Simulation summary

Compound; Symmetry; Case; Method; Remark; Highest Γ-point phonon frequency [cm⁻¹]; measured
Cl4 Hg1 Ti2; C2/m; -; DFT (LDA); without LO-TO splitting; 425; -
Lu1 Mn2 Si2; I4/mmm; -; DFT (r2SCAN); "doubtful; without LO-TO splitting"; 396; -
alpha-AgGaO2; R-3m; +1% strain applied along the [11-20] axis; DFT (PBEsol); without LO-TO splitting; 651; unstrained AgGaO2 (3-layer polytype, R-3m): highest zone-centre phonon 674 cm⁻¹ (powder, Raman)
YZrAs2; R-3m; on the lattice of YZrP2; DFT (PBEsol); without LO-TO splitting; 276; -
InN; F-43m; at 2.5 GPa; DFT (r2SCAN); without LO-TO splitting; 472; InN (F-43m): highest zone-centre phonon 457 cm⁻¹ (film, Raman scattering)
Rh1 V1; Cmmm; +1.6% strain applied along the [001] axis; SevenNet-l3i5 (machine-learned potential); without LO-TO splitting; 252; -
Mg3 Pb4 Se2 Te5; R3m; -; PET-MAD-S 1.6+D3(BJ) (machine-learned potential); without LO-TO splitting; 274; -
AgCu2Sn2; P-6m2; -; DFT (r2SCAN); without LO-TO splitting; 203; -